DFT results

As measured, BiLaPd (F-43m) has a band gap of 0.05 eV (polycrystal, thermal activation of resistivity above room temperature).
Q: What does HSE06 give for hexagonal BiLaPd [P6_3mc, no. 186]?
A: The calculated E_gap is 0.00 eV.

Q: What does HSEsol give for tetragonal MgNa2P2Zn [P-4m2, no. 115]?
A: The calculated E_gap is 1.92 eV.

Q: What does r2SCAN give for La2Mn2Si2C [C2/m]?
A: The calculated E_gap is 0.00 eV.

Q: What does r2SCAN+rVV10 give for MnGaSb2O6 [P-1]?
A: The calculated E_gap is 1.13 eV.

Task: estimate the r2SCAN+rVV10 result for hexagonal CoGeH2Pa [P-6m2, no. 187].
Answer: calculated E_gap 0.00 eV

Q: What does DD-r2SCANH with spin-orbit coupling give for BaCdO2 [Pnma]?
A: The calculated E_gap is 3.00 eV.

Task: estimate the HSE06 result for trigonal ClLuTe [P3m1, no. 156].
Answer: calculated E_gap 2.32 eV

In experiments on AlLi3P2 (orthorhombic, Cmce), the band gap is 2.75 eV (approximate value).
Q: What does HSE06 give for orthorhombic AlLi3P2 [Ibam, no. 72]?
A: The calculated E_gap is 2.41 eV.

Q: What does r2SCAN give for orthorhombic ClFHK [Ima2, no. 46]?
A: The calculated E_gap is 5.80 eV.

Q: What does r2SCAN give for orthorhombic AuC2CuN2 [Immm, no. 71]?
A: The calculated E_gap is 1.15 eV.

Q: What does r2SCAN give for monoclinic C2LaLiO6 [C2/c, no. 15]?
A: The calculated E_gap is 5.04 eV.

Q: What does r2SCANh give for monoclinic AcLa3N2Te3 [Cm, no. 8]?
A: The calculated E_gap is 1.71 eV.

Task: estimate the HSE06 result for KAl(SO4)2 [P-3m1].
Answer: calculated E_gap 7.77 eV

Task: estimate the r2SCAN+rVV10 result for hexagonal Cr3NiZr2 [P6_3/mmc, no. 194] (no spin).
Answer: calculated E_gap 0.00 eV

Task: estimate the r2SCAN result for hexagonal HMn3Os [P6_3/mmc, no. 194].
Answer: calculated E_gap 0.00 eV

Task: estimate the GW (G0W0@HSE06) result for Bi4TaO8Cl [P4/mmm].
Answer: calculated E_gap 2.84 eV